| Compound | Space group | Case | Functional | Remark | Result | observed |
|---|---|---|---|---|---|---|
| zinc-blende GaSb | F-43m | Cd substituting for Ga, 25% Cd | DFT (r2SCAN) | doubtful | total spin moment per cell 0.432 μB; maximum site-projected spin moment 0.047 μB | - |
| RhSi | P21/c | (001) surface, 5.1 Å film | DFT-PBE | - | average distance from each atom to its closest neighbor 2.414 Å; slab thickness between the outermost nuclei 3.132 Å; minimum interatomic distance 2.401 Å | - |
| orthorhombic PtSi | Pnma | Ge_Si, 6.25% Ge doping | DFT (LDA) | - | DOS near E_F (about ±0.4 eV) 0.239 states/eV per atom | - |
| AlB₂N₃ | Cc | (010) face, thickness t = 4.0 Å | HSE06@PBE | - | calculated energy band gap 3.91 eV | - |
| CoCu | P-6m2 | (11-20) surface, 6.1 Å film | PW91 | - | magnetization M 0.86 μB/atom | - |
| Li2Fe2PAs | P4mm | O substituting for P, 1 in 4 | DFT-PBE | - | cell parameter a 3.691 Å; unit-cell parameter c 6.021 Å; mean dopant–neighbour distance over the 4 closest atoms 1.953 Å; change in cell volume per atom -2.044 % | - |
| rock-salt CaTe | Fm-3m | - | DFT (LDA) | - | volume per atom 30.0 A^3/atom | volume = 31.93 Å³/atom (diffraction) |
| InGaAlAs₃ | P3m1 | - | PET-OMat-S (machine-learned potential) | - | polycrystalline shear modulus in the Voigt-Reuss-Hill approximation 32.63 GPa; isotropic Young's modulus in the Voigt–Reuss–Hill (VRH) scheme 82.11 GPa; elastic stiffness coefficient c11 104.0 GPa; elastic stiffness coefficient c12 34.94 GPa; elastic stiffness coefficient c13 28.26 GPa; elastic stiffness coefficient c33 118.5 GPa | - |